1. WVO4 (#14): DFT-PBE magnetization M 0.4 μB per atom
2. WMoRuCo (#47), on the lattice of NbMoRuCo: DFT-PBE magnetization M 0.0 μB per atom
3. NiAs-type chromium antimonide, at 10 GPa: DFT-PBEsol magnetization M 1.2 μB per atom
4. manganese(II) oxide (MnO) (#166): TPSS magnetization M 0.0 μB per atom
5. FeCoPd (Imm2): WC magnetization M 1.6 μB per atom
6. KCoO2 (Cmme), +1% biaxial strain in the (001) plane: DFT (LDA) magnetization M 0.0 μB per atom
7. FeCoNi2 (R-3m), -0.5% biaxial strain in the (0001) plane: LDA (VWN) magnetization M 1.3 μB per atom
8. Ba3TaRu2O9 (P4/mmm): DFT-PBE (remark: not the ground state; doubtful) magnetization M 0.2 μB per atom
9. HfTi2VO8 (#47), +1% uniaxial strain along [001]: DFT-PBE magnetization M 0.1 μB per atom
10. FeGa2Te4 (P-42m): DFT (LDA) magnetization M 0.0 μB per atom
11. Ba2RuSnO6 (#123): revTPSS (remark: not the ground state) magnetization M 0.2 μB per atom
12. RhCo (#187), +1.5% biaxial strain in the (11-20) plane: DFT-PBE magnetization M 1.3 μB per atom
13. TiReS3Se (P3m1), -2% biaxial strain in the (0001) plane: PBE+D3(BJ) magnetization M 0.0 μB per atom
14. SRO (SrRuO3) (#140), -3% biaxial strain in the (001) plane, other dimensions held: DFT-PBEsol magnetization M 0.3 μB per atom; vs experiment: unstrained SrRuO3 (orthorhombic perovskite, Pnma): saturation moment per atom 0.32 μB (single crystal, magnetization)
15. MnVP2 (#164): PW91 magnetization M 0.4 μB per atom
16. LiVF4 (#88), spins ferromagnetic: DFT-r2SCAN magnetization M 0.3 μB per atom
17. Ca2CoO3F (#67): PBE+U magnetization M 0.0 μB per atom
18. dicobalt phosphide (Co2P) (#225), on the lattice of Rh2P: DFT-PBE magnetization M 0.0 μB per atom
19. cobalt (Co) (#225): DFT-PBEsol magnetization M 1.7 μB per atom; vs experiment: saturation moment per atom 1.7 μB (fcc, bulk phase value)
20. GdCu4Ga8 (#69): PBE+U magnetization M 0.0 μB per atom
21. WMo2ReS8 (#156), +0.5% biaxial strain in the (0001) plane: DFT-PBE magnetization M 0.0 μB per atom
22. TaCrN2 (Pmm2), on the lattice of TaWN2: DFT-PBE magnetization M 0.2 μB per atom
23. RuNiPt2 (P4/mmm), on the lattice of RuNiCu2: WC magnetization M 0.0 μB per atom
24. V3Mn3Sn2 (#38), +1.6% biaxial strain in the (001) plane: DFT (LDA) (remark: doubtful) magnetization M 0.4 μB per atom
25. CuVSiO4 (#63): DFT-r2SCAN magnetization M 0.0 μB per atom
26. CrAsO4F (Pnma): DFT-r2SCAN magnetization M 0.3 μB per atom
27. MgCuO2 (#156): DFT-PBE magnetization M 0.2 μB per atom
28. W2MoReS8 (#187), +3% shear strain between [1-100] and [0001]: PBE+D3(BJ) magnetization M 0.0 μB per atom
29. CrAuO2 (R-3m), at 10 GPa: DFT-r2SCAN magnetization M 0.7 μB per atom
30. Pb2CoZnO4 (#123): DFT (LDA) magnetization M 0.2 μB per atom
31. NdLaCo10 (#47): DFT-PBE magnetization M 1.4 μB per atom
32. W3Mo3Co7 (#160), on the lattice of Nb3Mo3Co7: BLYP magnetization M 0.1 μB per atom